Calculations on Cu12Zn6Ge5PoSe24 in C2 with HSE06 yield a calculated electronic band gap of 0.92 eV.
With r²SCAN, we obtain for RbB4CN3 in Pmma a mass density of 2.37 g/cm3, an energy above the convex hull of competing phases of -8 meV/atom and a cohesive energy (E_coh) of 6.28 eV/atom.
Calculations on Ti2SnO6 in P-31m with PBEsol yield a mass density of 5.34 g/cm3 and an energy above the convex hull of competing phases of 43 meV/atom.
Calculations on the CoGaAl (212) surface in Pnma (spin polarization neglected) with r²SCAN yield an E_vac − E_F of 4.66 eV.
With r²SCAN, we obtain for Cu2InGaSe4 in Pmn21 a mean atomic volume of 23.1 Å³ per atom.
Calculations on NaBiTi2O6 in I4mm with HSE06 yield a calculated minimum direct band gap of 4.02 eV. Experimentally, Bi0.5Na0.5TiO3 (rhombohedral perovskite, R3c) has a band gap of 3.3 eV.
With r²SCAN, we obtain for topaz (Al2SiO4F2) an enthalpy of formation of -3.43 eV/atom. As measured, it has a formation enthalpy of -3084.5 kJ/mol (topaz, 298.15 K).
With r2SCAN+rVV10, we obtain for the LiAl2SbTe2 (116) surface in I-4m2 a surface energy σ of 0.56 J/m2.
Calculations on Mo3N4 in P63mc with r²SCAN yield a total magnetic moment per atom of 0.00 μB per atom.
Calculations on the (001) surface of Ca2ScO3 in Immm with r²SCAN yield a surface energy σ of 0.82 J/m2.
Calculations on Mg5InGa6Al3Te20 in C2 with r²SCAN yield a mass density of 4.74 g/cm3, an energy above the convex hull of competing phases of 10 meV/atom and a cohesive energy (E_coh) of 3.03 eV/atom.
With r²SCAN, we obtain for BaSr6GdMg8O16 in Pm an enthalpy of formation of -2.82 eV/atom.
With r2SCAN+rVV10, we obtain for a neutral tellurium vacancy in Sr2AgAsTe in P63/mmc a change in net spin moment caused by a single vacancy of 0.00 Bohr magnetons.
Calculations on K3NaIr8Zn4Ge8 in P4mm with r²SCAN yield a total magnetic moment per atom of 0.00 μB per atom.
Calculations on RbBa6SrBi3Te3 in R3 with HSE06 yield a calculated minimum direct band gap of 1.66 eV and a bandgap calculated with spin–orbit coupling (SOC) of 1.19 eV.
With r²SCAN, we obtain for NiZnAs in F-43m a modulus of rigidity (G) of 30 GPa and a Young modulus of 82 GPa.
Calculations on Cd2Ta2O7 in Fd-3m (ion: Cu, by: interstitial, directions: 1) with a learned potential (on structures that it relaxed and DFT didn't) yield a MLFF-predicted migration energy E_m of Cu_i along the easiest route of 1.68 eV.
With derived from HSE06, and from the study of a defect (r2SCAN, against HSE06's band edges), we obtain for substitutional iron on the gallium site in Ga7BN8 in Cm a distance of the Fe acceptor transition level from the nearest band edge of 0.79 eV.
Calculations on the YCoAl (101) surface in Pnma with RPBE yield an adsorption energy of atomic nitrogen at the GGA-RPBE level of -1.18 eV.
With r2SCAN+rVV10, we obtain for Hg4CdTe5 in I-4 a total magnetic moment per atom of 0.00 μB per atom.
With r²SCAN, we obtain for Ti6GaC5Sb in P3m1 (face: (0 1 5)) an average surface energy γ_avg of the Wulff particle of 0.90 J/m2, a Wulff area fraction of the main facet family of 57 %, an ECS flatness of 3.38, an elongation of the equilibrium morphology of 1, a sphericity of the equilibrium crystal shape of 0.68 and a formation energy of a 5 nm nanoparticle of -0.722 eV/atom.
Calculations on CuGe12Si16P3 in P1 with r2SCAN+rVV10 yield an enthalpy of formation of 0.02 eV/atom.
With HSE06, we obtain for Lu2Mo3O12 in Pbcn a calculated minimum direct band gap of 5.55 eV and a bandgap calculated with spin–orbit coupling (SOC) of 5.49 eV.
With r²SCAN, we obtain for Mn2FeAu2 in I4/mmm a total magnetic moment per atom of 0.00 μB per atom.
Calculations on BiMg2O3(OH)3 in Cm with r2SCAN+rVV10 yield a mass density of 4.92 g/cm3 and a cohesive energy (E_coh) of 4.23 eV/atom.
With PBE0, we obtain for CuAu-ordered CuInS2 in P-4m2 a calculated minimum direct band gap of 1.85 eV, a mass density of 4.69 g/cm3 and an energy above the convex hull of competing phases of -80 meV/atom. When CuInS2 (chalcopyrite, I-42d) is measured, the band gap is 1.53 eV. When CuInS2 (roquesite, I-42d) is measured, the density is 4.74 g/cm³ (X-ray density).
With RPBE, we obtain for the rhombohedral V2O3 (01-12) surface an adsorption energy of atomic hydrogen at the GGA-RPBE level of 0.37 eV, an E_ads of OH (RPBE) of -0.40 eV and a RPBE adsorption energy of H relative to that of OH of 0.77 eV.
Calculations on the SrWN2 (0001) surface in P63/mmc with r²SCAN yield a surface energy σ of 1.15 J/m2.
Calculations on NbMoCo2Si2 in Pmn21 with r²SCAN (remark: the magnetic order is undecided) yield a maximum local magnetic moment of 0.27 Bohr magnetons, a volume magnetization μ_0M of 0.09 T, an absolute spin polarisation at the Fermi level of 4 % and an energy by which FM order is favored over the best competing order of 2 meV per magnetic atom.
With r²SCAN, we obtain for Mn5Fe2Co12 in R3 an enthalpy of formation of -0.12 eV/atom.
Calculations on Hf8O15F2 in P-1 with HSE06 yield a calculated minimum direct band gap of 5.80 eV.
With r²SCAN, we obtain for MoTcGe2Si2 in P21/c a total magnetic moment per atom of 0.00 μB per atom.